Simulation summary

We ran DFT-PBEsol on Ir3Mo3Ge2Si [P-6, hexagonal] (in the Mo3Co3Ge2Si lattice) and found that its mean distance to the nearest neighbour is 2.354 Å and its mean distance from the Ir site to its 12 nearest neighbours is 2.633 Å.

We ran DFT (LDA) on SrTiO3 [Amm2] (remark: doubtful) and found that its energy of formation is -3.73 eV per atom. Experimentally, SrTiO3 (cubic, Pm-3m) has a formation enthalpy of -1684 kJ/mol.

When an ultrathin sheet of Sn3CdO4 (uniaxially strained in-plane by -2%, normal to a shortest lattice vector) is calculated with MACE-MPA-0 (machine-learned potential), the energy relative to the unstrained cell is 2.667 meV/atom and the uniaxial stress, positive in tension is -1.098 N/m.

When WMoO6 [P4mm, tetragonal] ((001) biaxial strain, ε = +0.75%) is calculated with HSE06@PBE, the calculated smallest direct gap is 1.797 eV.

We ran DFT (r2SCAN) on InSb [Immm, orthorhombic] and found that its calculated band gap is 0.00 eV. As measured, InSb (ZnS type, F-43m) has a band gap of 0.17 eV (298 K).

When SrSiN2 [P4/nmm, tetragonal] is calculated with PET-MAD-S 1.6 (machine-learned potential), the elastic constant C44 is 90.52 GPa.

We ran SevenNet-0 (machine-learned potential) on HfMgO3 [C2/m, monoclinic] and found that its shear modulus (Hill average) is 35.57 GPa, its Young's modulus (Hill average) is 95.60 GPa, its Poisson's ratio (Hill average) is 0.344, its longitudinal speed of sound in a polycrystal is 4.875 km/s, its transverse speed of sound in a polycrystal is 2.378 km/s and its elastic Debye temperature is 336.2 K.

When MnAs2O6 [P-31m, trigonal] is calculated with DFT-PBE (remark: without LO-TO splitting), the top optical phonon is 677 cm⁻¹.

We ran DFT-PBEsol on Ti2SnPb3O9 [Cmmm, orthorhombic] and found that its calculated smallest direct gap is 2.426 eV.

We ran DFT-PBE on Cs5RbBr6 [P2/m] (-2.4% uniaxial strain along [100], other dimensions held) and found that its mean distance to the nearest neighbour is 3.704 Å, its shortest distance from Br to its first shell of neighbours is 3.660 Å and its longest distance from Br to its first shell of neighbours is 4.403 Å.

We ran MACE-MPA-0 (machine-learned potential) on BiAlPd4Y4 [P4/m, tetragonal] and found that its bulk modulus is 76 GPa.

When cubic AlAs is calculated with DFT (r2SCAN) (remark: without LO-TO splitting), the top optical phonon is 358 cm⁻¹. As measured, it has a highest zone-centre phonon of 363 cm⁻¹ (zinc blende, Raman).

We ran DFT (r2SCAN) on BN [F-43m] (+2% biaxial strain in the (001) plane, other dimensions held) and found that its energy relative to the unstrained cell is 13.60 meV/atom and its mean in-plane stress, positive in tension is 18.39 GPa.

We ran r2SCAN+SOC on PbSi11 [P3m1, trigonal] and found that its volume is 21.4 Å³ per atom.

We ran PBEsol+D3(BJ) on an ultrathin sheet of In4TeSeS2 and found that its hole mass (harmonic mean over directions) is 0.270 m_e.

When Ni3PtSi4 [P4mm, tetragonal] is calculated with DFT-PBE, the volume is 12.6 Å³ per atom.

When Al3GaO6 [R-3, rhombohedral] is calculated with DFT-PBEsol, the lattice constant a is 4.848 Å, the lattice constant c is 13.91 Å, the density is 4.342 g/cm³ and the mean distance to the nearest neighbour is 1.866 Å.

When Ga2Zn3O6 [R3m, rhombohedral] (+4.5% [11-20]/[1-100] shear strain) is calculated with MACE-MPA-0 (machine-learned potential), the energy relative to the unstrained cell is 2.653 meV/atom and the shear stress is 1.627 GPa.

When CuTaCo2 [P4/mmm] is calculated with DFT-PBEsol, the net moment is 0.00 μB per atom.

We ran PBEsol0 on TiHfPb2O6 [P4mm, tetragonal] and found that its calculated band gap is 4.42 eV.

We ran PET-OMat-S (machine-learned potential) on FeMnY2O6 [P-6m2, hexagonal] (remark: not the ground state) and found that its lowest optical phonon at the zone centre (negative if imaginary) is 79.32 cm⁻¹.

When 2H-GaSb ((0001) biaxial strain, ε = +1%) is calculated with PET-OMAD-S+D3(BJ) (machine-learned potential) (remark: without LO-TO splitting), the top optical phonon is 220 cm⁻¹. Measurements on GaSb (F-43m) find a highest zone-centre phonon of 226 cm⁻¹ (by Raman scattering, on a bulk sample).

We ran DFT-PBEsol on Mn2BiScO6 [R3, rhombohedral] and found that its largest spin moment on one atom is 3.938 μB.

When V2Hf3N5 [R-3m, rhombohedral] (+3% (0001) biaxial strain, out-of-plane dimension fixed) is calculated with rev-vdW-DF2, the density of states within about 0.2 eV of the Fermi level is 0.548 states/eV per atom.

We ran DFT-PBEsol on Ge2ZrTiO8 [Pmm2, orthorhombic] and found that its volume is 11.1 Å³ per atom.

We ran DFT-PBE on Cd4SeTe3 [P3m1] (+2% biaxial strain in the (0001) plane) and found that its lattice constant a is 4.699 Å, its lattice constant c is 14.85 Å, its density is 5.332 g/cm³, its mean distance to the nearest neighbour is 2.819 Å, its shortest distance from Cd to its first shell of neighbours is 2.694 Å and its longest distance from Cd to its first shell of neighbours is 2.877 Å.

When L10 FeNi (initial space group Cmmm) is calculated with PET-OMat-S (machine-learned potential), the energy of formation is -0.06 eV per atom.

We ran LDA (VWN) on VTiSi4 [Amm2, orthorhombic] and found that its density of states within about 0.2 eV of the Fermi level is 0.513 states/eV per atom.

When TiHfO4 [C2/m, monoclinic] (+3% [010] uniaxial strain) is calculated with DFT-PBEsol, the mean electron mass is 0.78 electron masses.

We ran mBJ on ScGe2TaO6 [Fm-3m, cubic] (pressurized to 16 GPa) and found that its calculated smallest direct gap is 2.824 eV.

When VCuRbN2 [P-4m2, tetragonal] (in the KCuVN2 lattice) is calculated with DFT (LDA), the density of states within about 0.2 eV of the Fermi level is 0.478 states/eV per atom, the largest spin moment on one atom is 0.001 μB and the spin polarisation near the Fermi level is -1.18 %.

When cubic LaAlO3 [Pm-3m] (-2% uniaxial strain along [001]) is calculated with PBEsol+D4, the volume is 10.5 Å³ per atom. In experiments on unstrained LaAlO3 (Pm-3m), the volume is 11.11 Å³/atom (diffraction).